Simulation summary

At the r²SCAN level, Cs2ThPbSeS3 in Pm shows a formation energy per atom of -1.62 eV/atom.
According to PET-OMAD-S (machine-learned potential), Ga₂PAs in P2₁/m, #11 has a K_0 of 65 GPa.
At the Stillinger-Weber (force field) level, CdHgZn₂TeSe₃ in Cm, #8 shows a speed of sound (shear waves, polycrystal) of 2.058 km/s and a Debye temperature from elastic constants of 229.2 K.
According to GGA-PBEsol, Hf3ZrPb8 in Cm has a density of states within about 0.4 eV of the Fermi energy of 0.465 states/eV per atom, a highest Γ-point phonon frequency of the simulation cell of 154.0 cm⁻¹ and a mixing enthalpy with respect to Cmcm ZrPb₂ and Cmcm HfPb₂ of 0.013 meV atom⁻¹.
According to GGA-PBEsol, SnPb₃C₂Ge₂ in Pmm2, #25 ((001) biaxial strain, ε = +1.6%) has a volume per atom of 24.2 Å³ per atom.
At the PET-OMat-S (machine-learned potential) level, Sn₃Ge₃Si₄ in R3m, #160 shows a G_Hill of 35.27 GPa, a Hill-averaged Young's modulus of 87.37 GPa, a second-order elastic constant C11 of 105.6 GPa, a second-order elastic constant C12 of 31.59 GPa, a second-order elastic constant C13 of 27.14 GPa and a second-order elastic constant C33 of 118.8 GPa.
According to PBEsol+SOC, VTeSe in P2/m, #10 has a magnetic moment per atom of 0.27 μ_B/atom.
At the GGA-PBEsol level, Rb3ICl2F6 in C2/m shows a highest Γ-point phonon frequency of the simulation cell of 456.1 cm⁻¹ and a mixing enthalpy with respect to R3̄m RbClF₂ and R3̄m RbIF₂ of 3.398 meV atom⁻¹.
At the PET-OMat-S (machine-learned potential) level, Y₂PtAg in Amm2, #38 shows a K_0 of 82 GPa.
At the HSE level, SrC₂N₂Se₂ in C2/c, #15 (same cell size and shape as CaC₂N₂Se₂) shows a calculated VBM–CBM gap of 4.22 eV.
According to DFT-LDA, RbKBaSrI₆ in R3, #146 (remark: doubtful: it relaxed to a cell whose proportions differ from the given one's by over 8%) has a formation energy per atom of -2.16 eV/atom.
At the HISS+SOC level, HfV2C3 in P-3m1 shows a calculated VBM–CBM gap of 0.00 eV.
According to r²SCAN, KAsF₄ in C2, #5 (+1.5% (001) biaxial strain, out-of-plane dimension fixed) has a ΔE vs. the undeformed cell of 1.082 meV atom⁻¹ and a mean in-plane stress σ_∥ (positive = tensile) of 0.646 GPa.
At the HSE12 level, ScZrCu₆ in P4/mmm, #123 shows a calculated VBM–CBM gap of 0.00 eV.
According to r²SCAN, KCd₂InSe₂S₂ in Fmm2, #42 has an average electron effective mass of 0.17 mₑ.
According to HSE03, TiMoS₃Se in Cm, #8 has a calculated VBM–CBM gap of 0.00 eV.
According to HSE, Li₂PbGeS₄ in I4̄2m, #121 (under uniaxial strain of +2.4% in the [001] direction) has a calculated VBM–CBM gap of 2.99 eV. Experiment gives unstrained Li2PbGeS4 (I-42m) a band gap of 2.41 eV.
According to MACE-MPA-0 (machine-learned potential), Hf₂ZrN in Cmmm, #65 (remark: without LO-TO splitting) has a highest Γ-point phonon frequency of 401 cm⁻¹.
According to LAK, Hf₂ZrTi₃Nb₃Ga₃ in Cmm2, #35 (remark: doubtful: it includes the strain energy of another functional's geometry) has a formation energy per atom of -0.24 eV/atom.
At the HSE level, Cd2SnO4 in Pbam (-1.2% biaxial strain in the (100) plane) shows a calculated direct gap E_g,dir of 2.159 eV, a ΔE vs. the undeformed cell of 2.861 meV atom⁻¹ and a mean in-plane stress σ_∥ (positive = tensile) of -3.062 GPa.
At the optB88-vdW level, Na₂TeI₆ in P3̄1m, #162 shows a volume per atom of 39.2 Å³ per atom.
At the PET-OMAD-S (machine-learned potential) level, MgHg₄SeTe₄ in R3m, #160 shows a wavenumber of the lowest-lying optical phonon at the Brillouin zone centre (negative if imaginary) of 13.37 cm⁻¹.
At the r²SCAN level, InAl₃P₃Sb in Pmm2, #25 (remark: without LO-TO splitting) shows a highest Γ-point phonon frequency of 428 cm⁻¹.
At the r²SCAN level, Cu2AuSn2 in P3m1 shows a density of states within about 0.2 eV of the Fermi energy of 0.366 states/eV per atom, a direction-averaged ω_p of 6.768 eV, an in-plane Drude plasma frequency of 7.161 eV, an intraband plasma energy for polarisation parallel to the c axis of 5.902 eV, a ρ × λ (directional average) of 10.86 10⁻¹⁶ Ω m² and an in-plane ρλ product of 10.10 10⁻¹⁶ Ω m².
At the M06-2X level, AlB₄N₅ in I4̄m2, #119 shows a calculated direct gap E_g,dir of 8.088 eV.
According to r²SCAN, Ti₂Te₅Se in Pm, #6 (remark: doubtful: it includes the strain energy of another functional's geometry) has a formation energy per atom of -0.62 eV/atom.
According to SCAN, HfNiCuAl in F4̄3m, #216 has a volume per atom of 13.9 Å³ per atom.
At the HISS level, YSc₃Ga₂N₆ in P2/m, #10 (same cell size and shape as YSc₃In₂N₆) shows a calculated VBM–CBM gap of 2.08 eV.
According to HSE, YRu₂P₂ in I4/mmm, #139 has a density of states within about 0.2 eV of the Fermi energy of 0.285 states/eV per atom.
According to MACE-MPA-0 (machine-learned potential), TaZr3Ga2 in Fmm2 (remark: without LO-TO splitting) has a highest Γ-point phonon frequency of 177 cm⁻¹.
According to GGA-PBEsol, LiLuZn in P6̄2m, #189 has a K_0 of 49 GPa.
At the HSEsol level, Hg₂Ge₂P₃Bi in C2, #5 shows a calculated VBM–CBM gap of 0.19 eV.